* SmCuAsO in P4/nmm: hybrid DFT (HSE06) (remark: 4f moments left out) magnetic moment 0.00 μB/atom
* CaSbS$_2$Br in Pnma: r2SCAN+rVV10 magnetic moment 0.00 μB/atom
* LiNiVO4 in P4322: r2SCAN+U theoretical density 4.36 g/cm^3, decomposition energy ΔE$_d$ (compound minus competing phases) -7 meV/atom; vs measured: LiNiVO4 (spinel, Fd-3m): density = 4.328 g/cm³ (X-ray density)
* Ti$_6$IrZn in Pm$\bar{3}$: DFT (r2SCAN) shear modulus μ 49 GPa, E-modulus 133 GPa
* W3B2 in Fddd, (001) surface, slab: large: BEEF-vdW, on RPBE's structures H adsorption energy (BEEF-vdW) -0.43 eV, OH adsorption energy (BEEF-vdW) -0.447 eV, BEEF-vdW adsorption energy of H relative to that of OH 0.02 eV
* YZn$_{16}$Hf$_7$O$_{32}$ in C2/m: r2SCANh magnetic moment 0.00 μB/atom
* Ni$_7$ZnP$_2$ in I4/mmm: DFT (r2SCAN) volume 11.4 A^3/atom
* Nb3Bi in Pm-3n: DFT (r2SCAN) heat of formation -0.05 eV/atom
* TlCl$_3$ in C2/m, ISPIN = 1: r2SCAN+rVV10 theoretical density 4.66 g/cm^3, cohesive energy per atom 2.48 eV/atom; vs measured: TlCl3 (C2/m): cohesive energy = 209 kcal/mol (298 K); TlCl3 (monoclinic, C2/m): density = 4.7 g/cm³
* SrHf$_{15}$Ti$_{16}$Al$_{16}$ in P$\bar{3}$m1, ISPIN = 1: DFT (r2SCAN) volume 18.4 A^3/atom
* Ba$_{24}$HfMo$_7$O$_{48}$ in P1: DFT (r2SCAN) theoretical density 6.24 g/cm^3, decomposition energy ΔE$_d$ (compound minus competing phases) 28 meV/atom, cohesive energy per atom 5.70 eV/atom
* Sr$_2$Pd$_2$Sb in C2/c, (2 0 $\bar{1}$) surface plane: r2SCAN+rVV10 specific surface energy 0.95 J/m^2
* Ta3Ga2N in P4132: hybrid DFT (HSE06) theoretical bandgap energy 0.00 eV
* Fe$_3$Al$_2$Si$_3$ in P$\bar{1}$, (0 1 0) surface plane: RPBE (remark: on (010), C next to Al and Fe, H to Fe) dissociative chemisorption energy of CH$_4$ with fragments on neighbouring sites at the RPBE level 0.36 eV
* ordered In$_{0.5}$Al$_{0.5}$P in P$\bar{4}$m2, vanadium dopant on an indium site: the study of a defect (r2SCAN, against HSE06's band edges) mid-gap defect formation energy in the most favourable chemical-potential limit 1.48 eV
* ordered Sc$_{0.125}$In$_{0.875}$N in Cm: DFT (r2SCAN) heat of formation -0.32 eV/atom
* Sb$_2$AsSe$_2$ in C2/m: hybrid DFT (HSE06) theoretical bandgap energy 0.32 eV
* RbSbTe$_2$ in R$\bar{3}$m: hybrid DFT (HSE06) theoretical bandgap energy 1.18 eV
* AgMg2InTe4 in I-42m, (102) surface: the study of adsorption in HSE06+D4 (starting from r2SCAN+rVV10's structures) E$_{ads}$(O) from HSE06+D4 0.91 eV, E$_{ads}$(S) from HSE06+D4 0.07 eV, ΔE_O* − ΔE_S* at the HSE06-D4 level 0.841 eV
* Sc$_2$TiO$_5$ in Cmc2$_1$, $\mathrm{Ti_{i}}$: the study of a defect in DD-RSH-CAM (with r2SCAN's lattice and size correction) donor ionisation energy E$_C$ − E$_D$ calculated with DD-RSH-CAM 1.16 eV
* AgCuCdSnSe4 in I-4: r2SCAN+rVV10 heat of formation -0.41 eV/atom
* Co$_3$O$_2$(BO$_3$) in Pbam: r2SCAN+U maximum local magnetic moment 2.57 Bohr magnetons, μ$_{0M}$ 0.42 T, energy advantage of parallel spin alignment over the best alternative arrangement -18 meV per magnetic atom; vs measured: ordered moment = 3.8 μB (for Co, the largest of four cobalt sites, at a low temperature, by neutron diffraction)
* CsNaTiO3 in Cmcm: DFT (r2SCAN) high-frequency dielectric constant ε$_∞$ (r2SCAN) 3.42
* Ag$_2$AlBS$_4$ in I$\bar{4}$, (1 1 0) surface plane: DFT (r2SCAN) specific surface energy 0.69 J/m^2